Simulation summary

Within LAK, CoPtNi2 (Pmmm) is found to have a net moment of 0.99 μB/atom. Within PBEsol, hexagonal Y3TiO6 (P-62m) (-1% biaxial strain in the (0001) plane) is found to have a net moment of 0.08 μB/atom. CdMnS2 (P-3m1) was studied in PBEsol (remark: not the ground state), where its net moment equals 1.24 μB/atom. monoclinic VCuI2F (C2/m) (at 6 GPa) was studied in WC, where its net moment equals 0.00 μB/atom. orthorhombic FeCoPtNi (Pmmm) (-1% biaxial strain in the (001) plane) was studied in LDA, where its net moment equals 1.32 μB/atom. When unstrained Fe0.25Co0.25Ni0.25Pt0.25 (alloy, Fm-3m) is measured, the saturation moment per atom is 1.456 μB (50 K, isothermal magnetization curve). Within PBE+U, orthorhombic YBiMn2O7 (Imma) is found to have a net moment of 0.55 μB/atom. orthorhombic LiAg2VO4 (Pmn21) was studied in PBE+U, where its net moment equals 0.00 μB/atom. orthorhombic Na2FeO4 (Cmcm) (spins ferromagnetic) was studied in r2SCAN, where its net moment equals 0.29 μB/atom. rhombohedral Cs4Fe3CoF12 (R-3m) was studied in r2SCAN, where its net moment equals 0.48 μB/atom. Within LDA, tetragonal NaLaVO4 (I4mm) (+5.4% shear strain between [001] and [100]) is found to have a net moment of 0.11 μB/atom. Within PBEsol, rhombohedral ScTiBiAlO6 (R3) (+0.8% biaxial strain in the (0001) plane) is found to have a net moment of 0.06 μB/atom. Zr2TaCo3 (Cm) was studied in PBEsol, where its net moment equals 0.16 μB/atom. Within r2SCAN, LiFePO4 (I-4) (spins ferromagnetic) is found to have a net moment of 0.57 μB/atom. In experiments on LiFePO4 (orthorhombic olivine, Pnma), the saturation moment per atom is 0.6286 μB (single crystal, in a saturating field, 5 K, pulsed-field magnetization). Within PBE, orthorhombic MnFe2Co2 (Fmmm) is found to have a net moment of 1.99 μB/atom. tetragonal Fe2CoMn (P4/mmm) was studied in PBEsol (remark: doubtful), where its net moment equals 0.82 μB/atom. Within PBEsol+U, cubic Sr2TiMnO6 (Fm-3m) (remark: not the ground state) is found to have a net moment of 0.30 μB/atom. cubic Fe3Sn (Fm-3m) was studied in PW91, where its net moment equals 1.54 μB/atom. Measurements on Fe3Sn (P63/mmc) find a saturation moment per atom of 1.7 μB (single crystal, 2 K, SQUID magnetometry). Within rSCAN, anti-ThCr2Si2-type Er2BiO2 is found to have a net moment of 1.14 μB/atom. Within PBEsol, tetragonal WCrCN (I-4m2) (at 2 GPa) is found to have a net moment of 0.46 μB/atom. Eu2HgIn (Fm-3m) was studied in r2SCAN, where its net moment equals 3.49 μB/atom. Within PBE+U, rhombohedral Ag7VO6 (R3) is found to have a net moment of 0.00 μB/atom. monoclinic PtPdNi2 (C2/m) (-2% uniaxial strain along [100]) was studied in BLYP, where its net moment equals 0.53 μB/atom. rhombohedral Ta2RhCoAl4 (R-3m) (at 12 GPa) was studied in LAK, where its net moment equals 0.63 μB/atom. trigonal FeCo4Ni (P3m1) (+0.5% biaxial strain in the (0001) plane) was studied in optB88-vdW, where its net moment equals 1.57 μB/atom. orthorhombic FeCoNi (Imm2) was studied in PBEsol, where its net moment equals 1.58 μB/atom. Experiment gives Fe0.3333Co0.3333Ni0.3333 (alloy, Fm-3m) a saturation moment per atom of 1.7 μB (5 K, SQUID magnetometry). GaVO2Se2 (P-6m2) was studied in LDA, where its net moment equals 0.03 μB/atom. B2 MnAu (Pm-3m) (+3% biaxial strain in the (111) plane) was studied in WC, where its net moment equals 0.00 μB/atom. W7Co (Im-3m) was studied in r2SCAN, where its net moment equals 0.29 μB/atom. orthorhombic AgFeGe2O6 (C222) was studied in r2SCAN, where its net moment equals 0.00 μB/atom. Within WC, monoclinic MoMnB8 (P2/m) is found to have a net moment of 0.06 μB/atom. Within PBEsol, CrFeSeTe (P3m1) is found to have a net moment of 1.00 μB/atom. Within r2SCAN, tetragonal Ca2ZrMnBi4 (P-4m2) is found to have a net moment of 0.36 μB/atom.